Simulation summary

| Compound | Space group | Case | Method | Result | measured |
|---|---|---|---|---|---|
| N₄TiV₂W | Pmm2 | +1.6% isotropic strain within the (001) plane | PBE | longest distance from W to its first shell of neighbours 2.143 Å; strain normal to the (001) plane -0.770 % | - |
| BiNi₂O₆Sb | R3 | - | PBE+U | net magnetic moment 0.00 μB per atom | - |
| ordered In₀.₅Al₀.₅P | P-4m2 | -1% [001] uniaxial strain | PBEsol | energy relative to the unstrained cell 0.466 meV/atom; uniaxial stress, positive in tension -0.645 GPa | - |
| ordered Zr₀.₂Ti₀.₈N | Immm | pressure: 3 GPa | r2SCAN+rVV10 | density of states within about 0.2 eV of the Fermi level 0.381 states/eV per atom | - |
| F₃Y | R-3c | - | HSE06 | computed smallest direct gap 9.278 eV | - |
| CdNiPt₂ | C2/m | +1% isotropic strain within the (010) plane | revTPSS | density of states within about 0.2 eV of the Fermi level 1.026 states/eV per atom; mean Fermi velocity 3.249 10⁵ m/s; energy relative to the unstrained cell 2.753 meV/atom; mean in-plane stress, positive in tension 3.247 GPa | - |
| As₂PbS₄ | Pnma | pressure: 1.5 GPa | PBE | hole mass (harmonic mean over directions) 0.738 m_e | - |
| Fe₄Ni₃ | C2/m | - | PBEsol | computed band gap 0.00 eV | - |
| chalcopyrite MgP₂Si | - | - | HSE06@PBE | computed band gap 2.03 eV | band gap = 2.34 eV (chalcopyrite, UV-vis-NIR transmittance) |
| NbTi3Si4 | Pmmm | +0.75% biaxial strain in the (100) plane | LDA | density of states within about 0.2 eV of the Fermi level 0.565 states/eV per atom; energy relative to the unstrained cell 1.093 meV/atom; mean in-plane stress, positive in tension 1.653 GPa | - |
| CoMgO₆Ti₂ | R3 | under uniaxial strain of +3.6% in the [1-100] direction, other dimensions fixed | PBE | largest spin moment on one atom 2.499 μB; uniaxial stress, positive in tension 10.03 GPa | - |
| GeIn₂O₆Zn | P-6m2 | - | MACE-MPA-0 (machine-learned potential) | elastic constant C44 56.50 GPa | - |
| WTiO4 | Cmmm | -1% uniaxial strain along [001] | PBEsol | density of states within about 0.2 eV of the Fermi level 0.580 states/eV per atom; energy relative to the unstrained cell 1.092 meV/atom; uniaxial stress, positive in tension -3.072 GPa | - |
| cubic BaO₃Sn | - | - | PBEsol | Poisson's ratio (Hill average) 0.234; longitudinal speed of sound in a polycrystal 6.274 km/s; transverse speed of sound in a polycrystal 3.696 km/s; elastic Debye temperature 505.7 K | Poisson's ratio = 0.221 (polycrystal, 95% dense, ultrasonic pulse-echo), longitudinal speed of sound = 6373 m/s, or 6.373 km/s (ceramic, 95% dense, ultrasonic pulse-echo), transverse speed of sound = 3.82 km/s (polycrystal, 95% dense, 295 K, ultrasonic pulse-echo), Debye temperature = 497 K (cubic, single crystal, calorimetric) |
| Ca₂LaO₆Ta | Pmm2 | pressure: 2 GPa | HSE06@PBE | computed smallest direct gap 3.967 eV | - |
| Ba₂CaMnP₃ | Cmce | - | PBE | volume 27.8 Å³ per atom | - |
| AlGaO₆Sc₂ | R3 | - | PBE | density 4.446 g/cm³; mean distance to the nearest neighbour 1.955 Å; lattice constant a 5.171 Å; lattice constant c 13.68 Å; mean distance from the Ga site to its 3 nearest neighbours 1.954 Å | - |
| AgAlSb₂Se₅ | P3m1 | - | LDA | volume 22.5 Å³ per atom | - |
| WZrS4 | - | sheet, -0.5% uniaxial strain in its plane, at right angles to a shortest lattice vector | PBE | density of states within about 0.2 eV of the Fermi level 0.592 states/eV per atom; energy relative to the unstrained cell 0.294 meV/atom; uniaxial stress, positive in tension -0.452 N/m | - |
| Sr2ScNbO6 | I4/m | - | LAK | computed smallest direct gap 3.605 eV | - |
| Bi₃SbTe₆ | Pm | -1.5% isotropic strain within the (001) plane | PBE+D3(BJ) | volume 32.7 Å³ per atom | - |
| As₂In₄PSb | Pm | +1.5% biaxial strain in (001), no Poisson relaxation | PBEsol | mean distance to the nearest neighbour 2.644 Å; shortest distance from P to its first shell of neighbours 2.571 Å; longest distance from P to its first shell of neighbours 2.647 Å | - |
| CCl₄OSc₄ | - | 2D form | PBEsol | lattice constant a 3.350 Å; lattice constant b 5.807 Å; mean distance to the nearest neighbour 2.370 Å; height between the outermost atoms 5.719 Å; shortest distance from Sc to its first shell of neighbours 2.237 Å; longest distance from Sc to its first shell of neighbours 2.566 Å | - |
| hexagonal Na₃P | - | - | PBEsol | elastic constant C33 61.87 GPa; elastic constant C44 11.25 GPa; Poisson's ratio (Hill average) 0.253; longitudinal speed of sound in a polycrystal 5.080 km/s; transverse speed of sound in a polycrystal 2.920 km/s; elastic Debye temperature 339.1 K | - |
| paraelectric LiNbO3 | R-3c | - | LDA | computed band gap 2.60 eV | LiNbO3 (trigonal, R3c): band gap = 4.2 eV (single crystal) |
| HfO₆Sr₂Zr | I4/m | +1.6% isotropic strain within the (001) plane | LDA | mean electron effective mass 0.62 electron masses | - |
| BInNP | P3m1 | pressure: 8 GPa | PBE0 | computed smallest direct gap 1.530 eV | - |
| ordered CdS₀.₄Se₀.₆ | C2/m | shear strain of +4.5% between the [100] and [010] directions | r2SCAN | energy relative to the unstrained cell 5.179 meV/atom; shear stress 1.677 GPa | - |
| CuNiZn₂ | Pmmm | - | vdW-DF-cx | transverse speed of sound in a polycrystal 2.117 km/s; elastic Debye temperature 311.0 K | - |
| SSeSn | P6₃mc | -0.75% isotropic strain within the (0001) plane | PBE0@PBE | computed smallest direct gap 2.298 eV | - |
| K2NiF4-type F₄K₂Mn | - | +0.75% [110] uniaxial strain | PBEsol+U | computed band gap 3.55 eV | - |
| Ba2TiMoO6 | Fm-3m | - | PBE | density of states within about 0.2 eV of the Fermi level 0.356 states/eV per atom | - |